{"formula": "mercury(II) telluride (HgTe)", "sg": "F-43m", "case": "uniaxial strain ε = -0.8% along [110]", "xc": "Stillinger-Weber (force field)", "V/N [A^3/atom]": 33.6, "observed": "unstrained HgTe (F-43m): volume = 34.01 Å³/atom (diffraction)"}
{"formula": "GaAlO3", "sg": "R-3", "case": "-1.2% biaxial strain in the (10-10) plane", "xc": "DFT (PBE)", "V/N [A^3/atom]": 9.3}
{"formula": "Ge3N4", "sg": "P31c", "xc": "DFT (PBEsol)", "V/N [A^3/atom]": 12.4}
{"formula": "TiFeCl6", "sg": "R3", "xc": "optB88-vdW", "V/N [A^3/atom]": 21.8}
{"formula": "lanthanum copper oxysulfide (LaCuOS)", "sg": "P4/nmm", "xc": "PET-OMAD-S+D3(BJ) (machine-learned potential)", "remark": "doubtful: it relaxed to a cell whose proportions differ from the given one's by over 8%", "V/N [A^3/atom]": 15.6, "observed": "volume = 17.00 Å³/atom (diffraction)"}
{"formula": "Zn3InAlO6", "sg": "R3m", "case": "-3.6% uniaxial strain along [1-100]", "xc": "DFT (r2SCAN)", "V/N [A^3/atom]": 11.3}
{"formula": "PbCdTe2", "sg": "I4/mcm", "case": "at p = 3 GPa", "xc": "DFT (PBE)", "V/N [A^3/atom]": 28.6}
{"formula": "LaHg2", "sg": "P6/mmm", "case": "-2% isotropic strain within the (0001) plane", "xc": "DFT (PBEsol)", "V/N [A^3/atom]": 25.0, "observed": "unstrained LaHg2 (P6/mmm): volume = 25.83 Å³/atom (diffraction)"}
{"formula": "HgCd2S2Se", "sg": "P3m1", "xc": "DFT (LDA)", "V/N [A^3/atom]": 25.5}
{"formula": "Ga4AlBSb6", "sg": "Cm", "xc": "MACE-MPA-0 (machine-learned potential)", "V/N [A^3/atom]": 27.7}
{"formula": "MgZnO2", "sg": "R3m", "case": "+2% biaxial strain in the (10-10) plane", "xc": "DFT (PBE)", "V/N [A^3/atom]": 12.5}
{"formula": "scheelite-type potassium tetraoxotechnetate(VII)", "xc": "DFT (LDA)", "V/N [A^3/atom]": 15.2, "observed": "volume = 16.99 Å³/atom (diffraction)"}
{"formula": "HfZr", "sg": "Cm", "xc": "DFT (PBEsol)", "V/N [A^3/atom]": 22.0}
{"formula": "WMoS2Se2", "sg": "Cm", "case": "uniaxial strain ε = +2.4% along [001]", "xc": "PBE+D3(BJ)", "V/N [A^3/atom]": 18.8}
{"formula": "HfZrNi2Al2", "sg": "Amm2", "case": "+2% isotropic strain within the (001) plane", "xc": "PET-OMat-S (machine-learned potential)", "V/N [A^3/atom]": 16.2}
{"formula": "ZrO2", "sg": "P42/nmc", "xc": "DFT (LDA)", "V/N [A^3/atom]": 10.8, "observed": "volume = 11.13 Å³/atom (diffraction)"}